galena (PbS), at 2 GPa | DFT-PBEsol | volume per atom: 24.8 Å^3/atom; vs expt.: PbS (Fm-3m) at ambient pressure: volume = 26.06 Å³/atom (250 K, diffraction)
Y2GeSiO7 (space group Cm) | SevenNet-l3i5+D3(BJ) (machine-learned potential) | volume per atom: 13.7 Å^3/atom
Sr2ZrRuO6 (space group I4/m), +0.5% uniaxial strain along [100] | MACE-MPA-0 (machine-learned potential) | volume per atom: 13.5 Å^3/atom
rutile SnO2 (space group P42/mnm), -2% uniaxial strain along [001] | DFT (LDA) | volume per atom: 11.6 Å^3/atom; vs expt.: unstrained SnO2 (P42/mnm): volume = 11.92 Å³/atom (diffraction)
VTiGe2 (space group No. 65) | DFT-PBEsol | volume per atom: 14.8 Å^3/atom
Bi3Zn6As (space group No. 166) | DFT-PBEsol | volume per atom: 24.6 Å^3/atom
Ru3Mo (space group No. 194) | DFT-PBE | volume per atom: 14.2 Å^3/atom
tetragonal BiOBr (space group P4/nmm), -0.75% uniaxial strain along [100] | rev-vdW-DF2 | volume per atom: 21.2 Å^3/atom; vs expt.: unstrained BiOBr (P4/nmm): volume = 20.64 Å³/atom (diffraction)
TiTe (space group No. 225) | SevenNet-0 (machine-learned potential) (remark: not the ground state) | volume per atom: 21.9 Å^3/atom; vs expt.: TiTe (P63/mmc): volume = 20.34 Å³/atom (diffraction)
GaAuLi2 (space group No. 216) | SevenNet-l3i5 (machine-learned potential) | volume per atom: 15.4 Å^3/atom; vs expt.: volume = 14.81 Å³/atom (diffraction)
TiSnSr2O6 (space group No. 225), at 15 GPa | DFT-PBEsol | volume per atom: 11.7 Å^3/atom
Sn8CuAu (space group No. 21) | MACE-MPA-0 (machine-learned potential) | volume per atom: 25.4 Å^3/atom
LaTi2AlO6 (space group Pmn21) | MACE-MPA-0 (machine-learned potential) | volume per atom: 11.2 Å^3/atom
BaSiSO6 (space group No. 216) | DFT-PBEsol | volume per atom: 10.4 Å^3/atom
Sb2SSeTe (space group No. 160), under biaxial strain of +0.75% in the (0001) plane | PBE+D3(BJ) | volume per atom: 27.0 Å^3/atom
CuLi2RbO2 (space group No. 107) | AM05 | volume per atom: 13.9 Å^3/atom
ordered Zr0.5Ti0.5O2 (space group No. 115), at 4 GPa | DFT-PBE | volume per atom: 10.6 Å^3/atom
bcc Cu | EAM (force field) | volume per atom: 12.6 Å^3/atom; vs expt.: Cu (Fm-3m): volume = 11.81 Å³/atom (diffraction)
2H-WS2 | GFN1-xTB (tight binding) (remark: doubtful: it relaxed to a cell whose proportions differ from the given one's by over 8%) | volume per atom: 17.1 Å^3/atom; vs expt.: volume = 17.68 Å³/atom (diffraction)
C3Ge2Si (space group No. 156) | GFN1-xTB (tight binding) | volume per atom: 12.0 Å^3/atom
ordered ZnSe0.5S0.5 (space group No. 156), uniaxial strain ε = +1% along [11-20] | r2SCAN+D3(BJ)-ATM | volume per atom: 21.0 Å^3/atom
Al3PAs2 (space group P3m1), -0.5% biaxial strain in the (0001) plane | PET-MAD-S 1.6 (machine-learned potential) | volume per atom: 21.9 Å^3/atom
Nb5ZrCN5 (space group No. 156), uniaxial strain ε = +2% along [11-20] | DFT-PBEsol | volume per atom: 10.8 Å^3/atom
ordered Hf0.2Zr0.8O2 (space group No. 139) | MACE-MPA-0 (machine-learned potential) | volume per atom: 11.3 Å^3/atom
NbZr2HfO8 (space group No. 25) | SevenNet-l3i5 (machine-learned potential) | volume per atom: 11.5 Å^3/atom
spinel CdCr2S4 (space group Fd-3m) | PET-OMat-S (machine-learned potential) | volume per atom: 19.6 Å^3/atom; vs expt.: volume = 19.05 Å³/atom (diffraction)
BN (space group No. 42), under biaxial strain of -2.4% in the (010) plane | rev-vdW-DF2 | volume per atom: 8.5 Å^3/atom; vs expt.: unstrained BN (F-43m): volume = 5.91 Å³/atom (diffraction)
SnTi2Ba3O9 (space group No. 38), uniaxial strain ε = +1.6% along [001] | rigid-ion Morse (force field) (remark: doubtful) | volume per atom: 13.3 Å^3/atom
CaZn4Cu (space group Cmmm), +0.75% biaxial strain in the (001) plane | DFT-PBEsol | volume per atom: 16.5 Å^3/atom
ordered CoGa0.5Al0.5 (space group No. 123) | RPBE | volume per atom: 12.1 Å^3/atom
NiHgLiF6 (space group No. 163) | PBE+U | volume per atom: 12.8 Å^3/atom
VTi2ZrSi4 (space group No. 25), at 16 GPa | DFT (LDA) | volume per atom: 13.0 Å^3/atom